Task: estimate the rSCAN result for GaAlSc2Mg2O8 (space group Pm) (remark: doubtful).
Answer: directional harmonic mean hole mass ⟨1/m_h*⟩⁻¹ 2.165 m_e

Task: estimate the mBJ result for CdCaSi2O6 (space group C2/c).
Answer: directional harmonic mean hole mass ⟨1/m_h*⟩⁻¹ 2.886 m_e

Q: What does PBE give for AgCuNa6O4 (space group R-3) (remark: doubtful)?
A: The directional harmonic mean hole mass ⟨1/m_h*⟩⁻¹ is 4.951 m_e.

Task: estimate the r2SCAN result for β-V2O5.
Answer: directional harmonic mean hole mass ⟨1/m_h*⟩⁻¹ 2.799 m_e

Task: estimate the r2SCAN result for a sheet of SiSSe.
Answer: directional harmonic mean hole mass ⟨1/m_h*⟩⁻¹ 0.413 m_e and mean in-plane stiffness (2D Young's modulus) 105.8 N/m

Q: What does PBE give for Cu4SO (space group P-43m)?
A: The directional harmonic mean hole mass ⟨1/m_h*⟩⁻¹ is 0.440 m_e, the Hill shear modulus is 4.33 GPa, the Hill-averaged Young's modulus is 12.76 GPa, the C11 is 93.53 GPa, the C12 is 81.64 GPa and the C44 is 3.49 GPa.

Q: What does r2SCAN+rVV10 give for GaAlBi2O6 (space group R3)?
A: The directional harmonic mean hole mass ⟨1/m_h*⟩⁻¹ is 1.859 m_e and the frequency of the highest optical mode at Γ in the computed cell is 728.2 cm^-1.

Task: estimate the LDA result for a sheet of PtSnS2Se2 (space group C2/m) (2-layer).
Answer: directional harmonic mean hole mass ⟨1/m_h*⟩⁻¹ 0.346 m_e

Q: What does LDA give for a sheet of InBiSe3 (space group R3m) (2-layer)?
A: The directional harmonic mean hole mass ⟨1/m_h*⟩⁻¹ is 0.452 m_e.

Task: estimate the LDA result for MoWS2Se2 (space group Pm).
Answer: directional harmonic mean hole mass ⟨1/m_h*⟩⁻¹ 0.820 m_e

Task: estimate the r2SCAN+rVV10 result for a sheet of InS (space group P6_3/mmc) (3-layer).
Answer: directional harmonic mean hole mass ⟨1/m_h*⟩⁻¹ 7.689 m_e

Q: What does PBE+D3(BJ) give for Ga3In9Se9TeS2 (space group P31m)?
A: The directional harmonic mean hole mass ⟨1/m_h*⟩⁻¹ is 0.142 m_e and the ΔE_mix vs. P3m1 In3GaSe3S and P3m1 In3GaSe3Te is -3.989 meV per atom.

Task: estimate the r2SCAN result for Li4S3O (space group P3m1).
Answer: directional harmonic mean hole mass ⟨1/m_h*⟩⁻¹ 1.349 m_e

Q: What does PBEsol give for InAl5P3As3 (space group Cm)?
A: The directional harmonic mean hole mass ⟨1/m_h*⟩⁻¹ is 0.281 m_e.

Task: estimate the SCAN result for Sn2NBr (space group Pmn2_1).
Answer: directional harmonic mean hole mass ⟨1/m_h*⟩⁻¹ 0.778 m_e

Task: estimate the PBEsol result for SnZrS4 (space group Imma).
Answer: directional harmonic mean hole mass ⟨1/m_h*⟩⁻¹ 0.633 m_e

Q: What does PBE give for PbCsCl2F (space group Cmmm)?
A: The directional harmonic mean hole mass ⟨1/m_h*⟩⁻¹ is 0.282 m_e.

Q: What does revTPSS give for YAl4N5 (space group I4/m)?
A: The directional harmonic mean hole mass ⟨1/m_h*⟩⁻¹ is 0.453 m_e.

Task: estimate the PBEsol result for ScAlGa2O6 (space group Cm) (remark: doubtful).
Answer: directional harmonic mean hole mass ⟨1/m_h*⟩⁻¹ 2.326 m_e

Q: What does r2SCAN give for GaInO3 (space group Cm)?
A: The directional harmonic mean hole mass ⟨1/m_h*⟩⁻¹ is 1.771 m_e.

Q: What does GLLB-SC give for MoWTe4 (space group Cm)?
A: The directional harmonic mean hole mass ⟨1/m_h*⟩⁻¹ is 1.484 m_e.

Q: What does PBE+D3 give for Al7P3Sb4 (space group C2)?
A: The directional harmonic mean hole mass ⟨1/m_h*⟩⁻¹ is 0.289 m_e.

Q: What does PBEsol give for Al4GaAs5 (space group I-4)?
A: The directional harmonic mean hole mass ⟨1/m_h*⟩⁻¹ is 0.203 m_e, the Hill shear modulus is 39.67 GPa, the Hill-averaged Young's modulus is 100.6 GPa, the Voigt-Reuss-Hill Poisson ratio ν_VRH is 0.267 and the Vickers hardness H_V from an empirical formula is 5.991 GPa.

Measurements on MoSe2 (P63/mmc) find a hole mass of 0.6 m_e (monolayer, 80 K, micro-ARPES).
Q: What does rVV10 give for 3R-MoSe2 (space group R3m)?
A: The directional harmonic mean hole mass ⟨1/m_h*⟩⁻¹ is 0.950 m_e.

Q: What does LDA give for TiZrSn2O6 (space group P4mm)?
A: The directional harmonic mean hole mass ⟨1/m_h*⟩⁻¹ is 0.482 m_e.

Task: estimate the r2SCAN+rVV10 result for akimotoite (MgSiO3) (remark: doubtful).
Answer: directional harmonic mean hole mass ⟨1/m_h*⟩⁻¹ 2.257 m_e

Task: estimate the PBE result for Sn2KSiP3 (space group Pmc2_1).
Answer: directional harmonic mean hole mass ⟨1/m_h*⟩⁻¹ 2.102 m_e and ΔE_mix vs. Pnma KSn3P3 and Pnma KSi3P3 37.50 meV per atom

Q: What does r2SCAN give for Al3Ga5InSb3As6 (space group P31m)?
A: The directional harmonic mean hole mass ⟨1/m_h*⟩⁻¹ is 0.134 m_e.

Task: estimate the vdW-DF result for a sheet of ZrHfS4 (space group P2_1/m) (2-layer).
Answer: directional harmonic mean hole mass ⟨1/m_h*⟩⁻¹ 0.267 m_e

Q: What does PBEsol+D3(BJ) give for Cd4TeS3 (space group P-43m)?
A: The directional harmonic mean hole mass ⟨1/m_h*⟩⁻¹ is 0.234 m_e, the Hill shear modulus is 13.75 GPa, the Hill-averaged Young's modulus is 38.30 GPa, the ΔE_mix vs. F-43m CdTe and F-43m CdS is 28.68 meV per atom, the Voigt-Reuss-Hill Poisson ratio ν_VRH is 0.393 and the isotropic aggregate V_P is 3.843 km/s.

Task: estimate the r2SCAN+rVV10 result for a sheet of r-BN (2-layer).
Answer: directional harmonic mean hole mass ⟨1/m_h*⟩⁻¹ 1.460 m_e

Q: What does PBE give for K5Cl3Br2 (space group Immm)?
A: The directional harmonic mean hole mass ⟨1/m_h*⟩⁻¹ is 1.868 m_e.